Simulation summary

Q: What does GW (G₀W₀@PBE) give for delta-HAlO₂ (#31) (P = 5 GPa)?
A: The theoretical minimum direct energy gap is 8.746 eV.

Task: estimate the r²SCAN result for Pb4Nb2O9 (P-3m1).
Answer: directional harmonic mean hole mass ⟨1/m_h*⟩⁻¹ 1.538 m₀

Task: estimate the GGA-PBEsol result for D022 TiAl₃ (#139).
Answer: V/N 15.6 Å3/atom

Task: estimate the WC result for InN (P63/mmc) (remark: doubtful: it includes the strain energy of another functional's geometry).
Answer: energy difference ΔE with respect to the wurtzite phase 339.1 meV per atom

Q: What does GGA-PBE give for monoclinic PtPdSe₂S₂ (#14) (biaxial ε_∥ = -0.8%, (001) plane) (remark: doubtful: it relaxed to a cell whose proportions differ from the given one's by over 8%)?
A: The directional harmonic mean hole mass ⟨1/m_h*⟩⁻¹ is 1.139 m₀, the strain energy per atom is 0.882 meV per atom and the half-trace of the in-plane stress tensor (compression negative) is -0.753 GPa.

Task: estimate the GGA-PBEsol result for rhombohedral ordered LuIn₀.₅Ga₀.₅O₃ (#146).
Answer: static dielectric constant 15.6

Task: estimate the optB88-vdW result for trigonal ordered Hf₀.₂₅Zr₀.₂₅Ti₀.₅S₂ (#156) (biaxial ε_∥ = +4.5%, (0001) plane).
Answer: V/N 22.3 Å3/atom

Task: estimate the LDA result for B2 RuAl.
Answer: V/N 12.9 Å3/atom
Experimentally, it has a volume of 13.39 Å³/atom (diffraction).

Task: estimate the MACE-MPA-0 (machine-learned potential) result for orthorhombic Ta₃Mo₅ (#47).
Answer: V/N 16.6 Å3/atom

Q: What does GGA-PBEsol give for HfSnSe4 (Imma) (remark: without LO-TO splitting)?
A: The highest-frequency Γ mode without LO–TO splitting is 220 cm-1.

Q: What does LDA (VWN) give for trigonal HfV₂TaN₄ (#156)?
A: The DOS within ~0.4 eV of E_F is 0.406 states/eV per atom.

Q: What does rigid-ion Morse (force field) give for tetragonal Ba₃ZrTi₂O₉ (#99) (biaxial ε_∥ = +2.25%, (001) plane) (remark: doubtful)?
A: The strain energy per atom is 11.72 meV per atom and the half-trace of the in-plane stress tensor (compression negative) is 5.901 GPa.

Q: What does GGA-PBE give for an atomically thin sheet of ordered GaTe₀.₅Se₀.₅ (in-plane ε_xx = ε_yy = +0.5%)?
A: The average distance from each atom to its closest neighbor is 2.544 Å, the vertical height h between the lowest and highest atoms is 4.904 Å, the min. Ga–1NN distance is 2.476 Å and the maximum first-shell Ga–neighbour separation r_max is 2.666 Å.

Task: estimate the GGA-PBEsol result for rocksalt LaAs (remark: doubtful).
Answer: DOS within ~0.2 eV of E_F 0.114 states/eV per atom

Q: What does r²SCAN give for cubic TlPbBr₃ (#221)?
A: The C44 is 2.65 GPa and the Poisson's ratio ν_H in the Hill approximation is 0.349.

Q: What does PET-OMAD-S (machine-learned potential) give for CdTe (Fm-3m) (on the lattice of SnTe)?
A: The modulus of rigidity (Hill average) is 15.10 GPa, the Young's modulus (Voigt–Reuss–Hill average) is 38.95 GPa, the C11 is 53.88 GPa, the C12 is 19.36 GPa, the C44 is 13.81 GPa and the Poisson's ratio ν_H in the Hill approximation is 0.290.
In the lab, unstrained CdTe (F-43m) shows a shear modulus of 13.9 GPa (polycrystal) and a Poisson's ratio of 0.4. In the lab, unstrained CdTe (zincblende, F-43m) shows a Young's modulus of 37 GPa.

Q: What does MACE-MPA-0 (machine-learned potential) give for orthorhombic Cs₂MnSnTe₄ (#70) (+2.4% strain applied along the [010] axis)?
A: The strain energy per atom is 0.656 meV per atom and the longitudinal stress in uniaxial tension (+) or compression (−) is 0.203 GPa.

Q: What does GGA-PBEsol give for rock-salt SiC (Fm-3m)?
A: The DOS within ~0.2 eV of E_F is 0.137 states/eV per atom and the ⟨v_F⟩ is 5.075 10⁵ m/s.

Q: What does MACE-MPA-0 (machine-learned potential) give for LuGa2AlO6 (R3)?
A: The modulus of rigidity (Hill average) is 77.61 GPa, the Young's modulus (Voigt–Reuss–Hill average) is 204.2 GPa, the C11 is 319.0 GPa, the C12 is 157.3 GPa, the C13 is 110.2 GPa and the C33 is 276.9 GPa.

Q: What does GGA-PBEsol give for In2CTe (R3m)?
A: The V/N is 24.4 Å3/atom.

Task: estimate the r²SCAN result for tetragonal NbO₂ (#141) (-0.5% strain applied along the [110] axis).
Answer: lattice parameter along the a axis 4.009 Å, lattice constant c 8.807 Å, mass density 5.861 g/cm³, average distance from each atom to its closest neighbor 2.005 Å, min. O–1NN distance 2.005 Å and maximum first-shell O–neighbour separation r_max 2.152 Å
When unstrained NbO2 (I41/a) is measured, the density is 5.9 g/cm³ (X-ray).

Q: What does GGA-PBE give for FeS (P63/mmc)?
A: The lattice parameter along the a axis is 3.332 Å, the lattice constant c is 5.093 Å, the mass density is 5.961 g/cm³, the average distance from each atom to its closest neighbor is 2.307 Å and the minimum distance from Fe to any other atom is 2.307 Å.
Experiment gives FeS (troilite, P-62c) a density of 4.83 g/cm³.

Task: estimate the PET-OMat-S (machine-learned potential) result for Sn2SeTe (R-3m) (at 3 GPa).
Answer: V/N 28.4 Å3/atom

Task: estimate the GW (G₀W₀@PBE) result for AlSb (biaxial ε_∥ = +2%, (111) plane).
Answer: theoretical band gap 1.36 eV
When unstrained AlSb (sphalerite, F-43m) is measured, the band gap is 1.6 eV (298 K).